First-principles data

Zr3Ti3CoSeS (P-6); PBEsol; bulk elastic modulus: 150 GPa
Mg2Pd3Si (R-3m), neutral Pd_Si, 24-atom supercell; r2SCAN; density of states within about 0.4 eV of the Fermi energy: 0.340 states/eV per atom
Lu2SiO5 (lutetium orthosilicate) (P2_1/c); HSE06; calculated maximum gap around the Fermi energy: 6.351 eV; calculated electronic gap between occupied and empty levels: 6.351 eV [experimental value: Lu2SiO5 (C2/c): optical gap 6.6 eV (8 K)]
LiSn3BiTe5, slab cut parallel to the (11-20) plane, about 9 Å thick, orientation given in the ordered crystal's axes, with germanium in place of the outermost tin; PBEsol; E_vac − E_CBM: 4.12 eV